PBEsol gives the wurtzite InAs(10-10) surface (11.2 Å film) a calculated bandgap of 0.6 eV. When InAs (wurtzite, P63mc) is measured, the band gap is 0.44 eV (nanostructure, 300 K, polarized photocurrent spectroscopy).

PBE predicts that Mg4Ge2SnSiN8 (P1) has a mean bond length at the Sn site for 4-fold coordination of 2.071 Å.

GLLB-SC predicts that the B1 LiCl(110) surface (3.6 Å film) has a calculated bandgap of 10.4 eV. Experimentally, bulk LiCl (NaCl structure, Fm-3m) has a band gap of 9.4 eV.

PBE gives the scheelite-type HfGeO4(001) surface (5.2 Å film) a specific surface energy of 0.9 J/m2.

PBEsol predicts that a tungsten-on-titanium substitution in intermetallic Ti2MnCo (No. 225) (1 in 16) has an electronic density of states near the Fermi level (within about 0.4 eV) of 0.626 states/eV per atom, a near-E_F spin polarization of 14.31 % and a largest atomic spin magnetic moment of 0.321 μB.

PBE predicts that the (11-20) face of tantalum molybdenum nitride (TaMoN2) (No. 156) (4.6 Å film) (remark: doubtful: it includes the strain energy of another functional's geometry) has a specific surface energy of 1.3 J/m2.

r²SCAN+D3(BJ) gives a (110)-oriented film of indium phosphide (InP) (about 8 Å thick, with Bi for the outermost P) a CBM depth below vacuum of 3.4 eV.

r2SCAN gives ordered AlP0.5As0.5 (No. 156) a calculated bandgap of 2.1 eV.

PBEsol predicts that SnHfS2Se2 (No. 8) has a calculated bandgap of 0.0 eV.

MEAM (force field) predicts that SiC3 (No. 115) has an atomic volume of 7 A^3/atom.

PBEsol predicts that a (10-10)-oriented film of intermetallic Sc2In (about 9 Å thick, with Y for the outermost Sc) has a workfunction of 3.3 eV.

PBE predicts that the (11-20) surface of YAlO3 (R-3c) (5.3 Å film) has a calculated bandgap of 3.9 eV.

PBE+D3(BJ) predicts that the (11-20) surface of AgBiS2 (R-3m) (8.0 Å film) (remark: doubtful: it includes the strain energy of another functional's geometry) has a specific surface energy of 0.8 J/m2.

PBE predicts that AlGa5Sb5P (No. 8) has a theoretical density of 4.951 g/cc, a mean nearest-neighbor separation of 2.588 Å, an a of 22.39 Å, a b lattice parameter of 4.323 Å, a c-axis lattice parameter of 7.462 Å and a lattice parameter β (conventional cell) of 109.4 °.

rev-vdW-DF2 gives a two-dimensional crystal of 2H graphite (C) (4 layers) (remark: doubtful) a workfunction of 4.5 eV. As measured, C (graphene, P63/mmc) has a work function of 4.34 eV (monolayer, film).

AM05 predicts that the C14 Laves phase Mg2Ba(10-10) surface (5.6 Å film) has a workfunction of 1.1 eV.

PBEsol+D3 gives the (010) face of sinoite (Si2N2O) (8.3 Å film) an ionization energy of 6.6 eV.

PBEsol predicts that the intermetallic NiCuAl(11-20) surface (No. 156) (6.6 Å film) has a mean nearest-neighbor separation of 2.392 Å, a slab thickness between the outermost nuclei of 5.738 Å and a minimum atomic pair distance r_min of 2.311 Å.

PBEsol gives ordered Cd0.5Hg0.5S0.5Se0.5 (No. 156) an a of 4.236 Å and a c-axis lattice parameter of 6.911 Å.

PBE gives the intermetallic Al2Cu(001) surface (No. 71) (4.1 Å film) an electronic density of states near the Fermi level (within about 0.2 eV) of 0.387 states/eV per atom.

PET-OMAD-S (machine-learned potential) gives Sc3In2AlN6 (C2/m) a bulk modulus of 199 GPa.

PBE gives a two-dimensional crystal of Sn2HfS4Se2 (remark: doubtful) a CBM depth below vacuum of 5.7 eV.

PBEsol gives the intermetallic AuAg(11-20) surface (No. 166) (4.4 Å film) (remark: doubtful) an electronic density of states near the Fermi level (within about 0.2 eV) of 0.300 states/eV per atom.

PBEsol predicts that scheelite-type MoPbO4 has a low-frequency dielectric constant of 26. When it is measured, the static permittivity is 40.6 (along c, 297.5 K, dielectric measurement at 1.59 kHz).

HSE06 gives the zinc blende AlP(110) surface (No. 216) (5.8 Å film) a calculated direct band gap of 1.231 eV. Experimentally, bulk AlP (zincblende, F-43m) has a smallest direct gap of 3.62 eV (298 K).

PBEsol predicts that a neutral zinc vacancy in ordered ZnS0.5Se0.5 (No. 115) (32-atom cell) (remark: doubtful: the moment doesn't fit the electron count, so bands are partly filled on this k-mesh) has a net spin magnetisation per cell of 0.877 μB and a largest atomic spin magnetic moment of 0.132 μB.

LDA gives NbMoSe4 (P-6m2) an electronic density of states near the Fermi level (within about 0.4 eV) of 0.416 states/eV per atom.

r2SCAN predicts that a neutral As-on-P antisite in Al4AsSb2P (Pm) (32-atom cell) has a calculated max. energy gap near E_F of 0.875 eV and a calculated gap between the highest occupied and lowest unoccupied levels of 0.875 eV.

PBE gives PtSn2S3Se3 (No. 8) a hole effective mass (harmonic mean over directions) of 0.708 m_e.

PBEsol gives barium manganese phosphide (BaMn2P2) (No. 139) an atomic volume of 18 A^3/atom.

SevenNet-l3i5 (machine-learned potential) gives a sulfur-on-phosphorus substitution in barium cadmium phosphide (BaCd2P2) (No. 164) (1 in 12) an energy of substitution of -1.0 eV.

r²SCAN+D3(BJ) predicts that ordered InSe0.75S0.25 (No. 8) has an average spacing between neighboring layers of 8.375 Å.